DFT-r2SCAN predicts that trigonal Al4 B2 O9 in P-3c1 has a formation energy from the elements of -2.98 eV atom⁻¹. When Al4 B2 O9 (phase not stated) is measured, the formation enthalpy is -1121.1 kcal/mol (298 K).
DFT-r2SCAN gives monoclinic B7 Gd2 Ir11 in Pm a magnetization M of 0.00 μ_B/atom.
r2SCAN+U+rVV10 predicts that monoclinic Cl6 Cr2 Cs1 Tl1 in Cc has a max. atomic moment of 3.43 μ_B, a net magnetization of 0.00 T and an energy change from FM to the most stable non-FM ordering of -18.2 meV per magnetic atom.
DFT-r2SCAN gives orthorhombic Hg3 Nb2 Se4 in Imm2 a formation energy from the elements of -0.66 eV atom⁻¹.
r2SCAN+rVV10 predicts that rhombohedral lanthanum triiodide in R-3 has a magnetization M of 0.00 μ_B/atom.
r2SCAN+U gives triclinic Fe1 O5 Rb2 Y2 in P1 a computed E_gap of 1.40 eV.
r2SCAN+rVV10 gives cubic lithium cesium molybdate a magnetization M of 0.00 μ_B/atom.
DFT-r2SCAN predicts that LuCoSi2 in Cmcm has an atomic volume of 15.4 Å3/atom.
DFT-r2SCAN gives ScMgNiAl in C2/m a magnetization M of 0.00 μ_B/atom.
DFT-PBE gives trigonal Ba1 Nb1 O6 Ta1 in P312 a mass density of 5.86 g cm⁻³, a decomposition energy (negative if stable) of -3 meV per atom and a cohesive energy per atom of 6.91 eV atom⁻¹.
DFT-HSE06 gives orthorhombic Cs1 S3 Ta1 in Pnma a computed E_gap of 1.95 eV.
DFT-r2SCAN predicts that orthorhombic sodium nitrite in Pmmn has a formation energy from the elements of -0.92 eV atom⁻¹. Experiment gives NaNO2 (Imm2) a formation enthalpy of -358.65 kJ/mol (298 K).
DFT-r2SCAN predicts that KBaRuO4 in I4mm has a formation energy from the elements of -1.91 eV atom⁻¹.
GLLB-SC gives orthorhombic Bi1 Sr2 Te2 in Pmn2_1 a computed ΔEg (smallest vertical gap minus band gap, GLLB-SC) of 0.00 eV.
r2SCAN+rVV10 gives monoclinic Ge2 Hg3 K2 Te8 in C2 a magnetization M of 0.00 μ_B/atom.
DFT-PBE gives Heusler Co2MnGe a magnetization M of 1.25 μ_B/atom. As measured, Co2MnGe (Fm-3m) has a saturation moment per atom of 1.245 μB (5 K, SQUID magnetometry).
r2SCAN+U gives monoclinic F2 Li1 O2 V1 in P2_1/c a computed E_gap of 2.62 eV.
r2SCAN+U gives orthorhombic Fe1 O8 Ti3 in Cmmm a computed E_gap of 0.53 eV.
r2SCAN+rVV10 gives tetragonal Cu3 K1 Na2 Te3 in P4/nmm an atomic volume of 23.5 Å3/atom.
r2SCAN+rVV10 gives monoclinic Br7 Cu1 Li1 Nb1 in C2 (gap: HSE06, wavelength: 589, thickness: 500) a computed Kane energy at the minimum direct band gap of 0.01 eV.
DFT-r2SCAN gives GdHfF7 in P21 a magnetization M of 0.00 μ_B/atom.
r2SCAN+rVV10 gives orthorhombic Al1 Hf3 N1 in Cmcm a magnetization M of 0.00 μ_B/atom.
DFT-r2SCAN predicts that (ClO2F)2(Cl2)(ClF3)2 in P-1 has a formation energy from the elements of -0.41 eV atom⁻¹.
DFT-HSE06 predicts that trigonal B2 F2 Ge1 O3 in P31m has a computed E_gap of 6.59 eV.